Calculated properties

AlB3N4 in Amm2; r²SCAN; computed direct band gap 3.259 eV
NbTaZrN3 in Imm2, uniaxial strain ε = +0.5% along [100]; PBE; volume per atom 11.2 Å³/atom
FeTi4S8 in F-43m; PBEsol; volume per atom 18.1 Å³/atom [measured: FeTi4S8 (C2/m): volume 17.82 Å³/atom (diffraction)]
LiKSe in P4/nmm, uniaxial strain ε = +0.8% along [100]; GW (G0W0 from PBE); computed bandgap energy 4.24 eV
Nb2HfPb3O9 in Cmmm, +1% (001) biaxial strain; r²SCAN; density of electronic states g(E) within roughly 0.4 eV on either side of the Fermi level 0.307 states/eV per atom; strain energy E_s 2.954 meV atom⁻¹; average in-plane normal stress (+ tensile, − compressive) 3.572 GPa
Na2TaBiO6 in P4/mmm, +1% uniaxial strain along [100]; PBE; c-axis length 8.167 Å; density 6.437 g/cc; avg. NN distance r_NN 2.171 Å; shortest Bi–neighbor distance in the first coordination shell 2.038 Å; largest Bi–ligand distance in the first coordination shell 2.131 Å; average strain perpendicular to the loading direction -0.096 %
molybdenum disulfide, two-dimensional crystal, uniaxial strain of +1.5% parallel to the shortest primitive vector; PBEsol; avg. NN distance r_NN 2.387 Å; distance between the outermost atomic planes 3.107 Å; shortest Mo–neighbor distance in the first coordination shell 2.387 Å; largest Mo–ligand distance in the first coordination shell 2.399 Å; transverse in-plane strain ε_trans -0.356 %
ZnLi2 in P6/mmm; PBEsol; volume per atom 14.8 Å³/atom
Ta3Ti2HfN6 in Pmm2, uniaxial strain ε = -0.75% along [001]; PBE; a-axis lattice constant 3.115 Å; b 4.383 Å; c-axis length 9.279 Å; density 11.81 g/cc; avg. NN distance r_NN 2.173 Å; shortest Ti–neighbor distance in the first coordination shell 2.138 Å
AlPTe4 in I222; r2SCAN+D3(BJ) (remark: doubtful); density of electronic states g(E) within roughly 0.2 eV on either side of the Fermi level 0.230 states/eV per atom
Hf2GeO6 in P-3m1; MACE-MPA-0 (machine-learned potential); bulk modulus B_0 232 GPa
In2Pt8Te in P4/mmm, -1.5% (001) biaxial strain; PBEsol; out-of-plane strain normal to (001) 2.141 %
Ta3NbS8 in Pmm2, +1% biaxial strain in the (010) plane; PBE+D3(BJ); volume per atom 18.6 Å³/atom
SnSi5Ge6 in Pm; PET-OMat-S (machine-learned potential); lowest optical phonon frequency at Γ (imaginary shown as negative) 46.41 cm^-1
ordered AlSe0.625S0.375 in Pm, +1.6% (001) biaxial strain; GLLB-SC; computed bandgap energy 2.10 eV
ordered ZnS0.5Se0.5 in P3m1, +0.75% (0001) biaxial strain; r²SCAN; out-of-plane strain normal to (0001) -0.400 %